Computed values

Compound; Space group; Theory; Volume [Å³ per atom]; expt.
MnSn2Ti8; Immm; r2SCAN; 17.4; -
RbLiUCl5; C2/c; r2SCAN+U; 32.5; -
In2Te8Zn5; I-4m2; r2SCAN+rVV10; 30.6; -
C28H30O2S2; P-1; r2SCAN+rVV10; 9.2; volume = 9.95 Å³/atom (293 K, diffraction)
BiHSrZn; P3m1; r2SCAN; 22.5; -
HN2Ra2; C2/c; r2SCAN; 22.7; -
AlFe2Zn; Cmmm; r2SCAN; 12.7; -
GaPSe4; C2/c; r2SCAN+rVV10; 27.9; -
Ca2In2NSr2; I41/amd; r2SCAN; 27.5; -
NaRa4Sb3O12; Im-3m; r2SCAN; 14.9; -
NiTiZn5; P4/mmm; r2SCAN; 14.5; -
K2LiGaBi2; Ibam; r2SCAN+rVV10; 31.2; -
Bi2La6Mn; P-62m; r2SCAN+rVV10; 33.8; -
ordered W0.5Mo0.5B; Amm2; r2SCAN; 10.3; -
Cu2CoFe3(PO4)6; P1; r2SCAN+U; 12.0; -
Ge4Pd4Pt5; I4/m; r2SCAN; 15.1; -
Cs2F8Ru; C2/m; r2SCAN; 22.0; -
Mg8Ni2Pt; C2/m; r2SCAN; 17.7; -
CaAcPS; R3m; r2SCAN+rVV10; 27.4; -
C10H10ClN3O2S; Cc; r2SCAN+rVV10; 10.4; -
C30H26N4S4; P-1; r2SCAN+rVV10; 9.8; -
Mn6CoNi; P4/mmm; r2SCAN; 12.7; -
ζ-N3Ti4; -; r2SCAN; 10.7; -
CoFeGe2Mg2; Ibam; r2SCAN; 16.0; -